Computed values

## EuSb2O4I in P4/mmm
r2SCAN results
DOS within ~0.2 eV of E$_{F}$: 0.401 states/eV per atom
near-E$_{F}$ spin polarization: 70.76 %
maximum local spin moment: 5.948 μB

## cadmium mercury zinc selenide Cd$_{2}$Hg$_{2}$ZnSe$_{5}$ in R3m, rhombohedral, biaxial ε$_{∥}$ = +1.2%, (10-10) plane
Stillinger-Weber (force field) results
volume: 27 Å^3/atom

## chalcopyrite MgSnP$_{2}$, uniaxial strain ε = +2.4% along [110]
r2SCAN results
unit cell dimension a: 5.972 Å
c: 11.33 Å
density: 3.371 g/cm3
avg. NN distance r$_{NN}$: 2.528 Å
minimum first-shell coordination distance d$_{min}$ of Mg: 2.550 Å
largest Mg–ligand distance in the first coordination shell: 2.569 Å

## Y2Co2RhSi in C2/m
vdW-DF-cx results
remark: doubtful: it includes the strain energy of another functional's geometry
enthalpy of formation: -0.6 eV per atom

## Sr$_{2}$AuO$_{2}$Br in R-3m, rhombohedral
r²SCANh results
calculated minimum direct band gap: 3.679 eV

## intermetallic Hf$_{3}$NbPd$_{2}$ in P4mm, tetragonal
r2SCAN results
enthalpy of formation: -0.4 eV per atom

## ZnSiN$_{2}$ in R-3m, rhombohedral, uniaxial strain ε = -0.5% along [11-20]
HSE06+BSE results
n at 589 nm including e–h interaction: 2.520
observed: ZnSiN2 (Pna21): refractive index 2.179 (film, at 676.4 nm, in the basal plane, TE min guided mode, assumed to be n_x)

## Sc2Te3 in R-3
r²SCAN+D3(BJ) results
enthalpy of formation: -1.5 eV per atom

## Ta2V2CN in Imm2
PET-OMat-S (machine-learned potential) results
Hill-averaged shear modulus G$_{H}$: 57.10 GPa
Hill Young's modulus E$_{H}$: 157.0 GPa
isotropic Poisson ratio (VRH): 0.375
longitudinal wave speed c$_{L}$ in a polycrystal: 5.157 km s⁻¹
v$_{t}$ (polycrystal): 2.308 km s⁻¹
Θ$_{D}$ (elastic): 332.7 K

## Pb5Se4Te in R-3m
GFN1-xTB (tight binding) results
lowest zone-centre optic mode frequency (negative when imaginary): -53.78 cm-1

## Ge$_{2}$S$_{3}$Se in Pm, monoclinic
rVV10 results
enthalpy of formation: -0.2 eV per atom

## BrF5 in Cmc21, at 1.5 GPa
rVV10 results
calculated energy band gap: 2.8 eV

## intermetallic TiIr$_{2}$Ga in Fm-3m, cubic
HSE06 results
volume: 14 Å^3/atom

## vanadium sulfide VS$_{2}$ in P4$_{2}$/mnm, tetragonal
PBEsol results
DOS within ~0.2 eV of E$_{F}$: 0.772 states/eV per atom

## BaSrMgWO6 in F-43m, at 7.5 GPa
MS1 results
calculated energy band gap: 3.2 eV

## GeSnS3Te in P3m1
rVV10 results
volume: 24 Å^3/atom

## hafnium silicide Hf$_{2}$Si in I4/mcm, tetragonal, uniaxial strain ε = -1% along [110]
TM results
DOS within ~0.2 eV of E$_{F}$: 0.398 states/eV per atom
strain energy: 1.523 meV/atom
uniaxial normal stress (compression negative): -2.575 GPa

## intermetallic V$_{5}$Cr$_{3}$ in R32, rhombohedral
HISS results
remark: doubtful: it relaxed to a cell whose proportions differ from the given one's by over 8%
DOS within ~0.4 eV of E$_{F}$: 0.550 states/eV per atom
maximum phonon frequency at Γ (simulation cell): 336.6 cm-1
enthalpy of mixing ΔH$_{mix}$ with respect to pure Pm-3n chromium and Pm-3n vanadium: -75.93 meV/atom

## intermetallic MgCuPd$_{2}$ in P4/mmm, tetragonal
PBEsol results
remark: without LO-TO splitting
highest phonon wavenumber at q = 0 (without LO–TO splitting): 298 cm-1

## Ti4AgZn in P4/mmm
LDA results
volume: 16 Å^3/atom

## magnesium mercury zinc sulfide Mg$_{2}$HgZnS$_{4}$ in P3m1, trigonal
PBEsol results
lowest zone-centre optic mode frequency (negative when imaginary): 29.21 cm-1

## molybdenum arsenide MoAs$_{2}$ in P6$_{3}$/mmc, hexagonal
HSE12s results
volume: 19 Å^3/atom
observed: MoAs2 (C2): volume 16.77 Å³/atom (diffraction)

## GaAlAsSb in R3m, rhombohedral, biaxial ε$_{∥}$ = -3%, (0001) plane
r2SCAN results
volume: 25 Å^3/atom

## barium strontium indium oxide BaSr$_{2}$In$_{4}$O$_{9}$ in R32, rhombohedral
r2SCAN results
remark: doubtful: the cell and its end members may not have kept one structure
E$_{mix}$ (ref. Ba$_{3}$In$_{4}$O$_{9}$ and Sr$_{3}$In$_{4}$O$_{9}$, both R32): -4.315 meV/atom

## intermetallic CoAuAg$_{2}$ in R3m, rhombohedral
MACE-MPA-0 (machine-learned potential) results
bulk elastic modulus: 109 GPa

## Lu$_{2}$TeS in R3m, rhombohedral
r²SCAN+SOC results
remark: doubtful: it includes the strain energy of another functional's geometry
enthalpy of formation: -1.7 eV per atom

## Cu$_{2}$HgZrSe$_{2}$Te$_{2}$ in Fmm2, orthorhombic, biaxial ε$_{∥}$ = +1%, (100) plane
r2SCAN results
remark: without LO-TO splitting
highest phonon wavenumber at q = 0 (without LO–TO splitting): 251 cm-1

## intermetallic Hf$_{3}$TiIn in Imm2, orthorhombic
N12 results
enthalpy of formation: -0.1 eV per atom

## In$_{3}$SbP$_{3}$As in Amm2, orthorhombic, same cell size and shape as In$_{3}$GaP$_{3}$As
HSE06 results
calculated energy band gap: 0.0 eV

## Ga$_{4}$As$_{2}$BiP in I-4, tetragonal, biaxial ε$_{∥}$ = +0.8%, (110) plane
HSE12s results
volume: 24 Å^3/atom

## lithium strontium arsenide Li$_{4}$SrAs$_{2}$ in R-3m, rhombohedral
PBEsol results
bulk elastic modulus: 39 GPa

## Zn$_{3}$Sn$_{3}$Sb$_{5}$P in Cm, monoclinic
PBEsol results
remark: doubtful: it relaxed to a cell whose proportions differ from the given one's by over 8%
volume: 29 Å^3/atom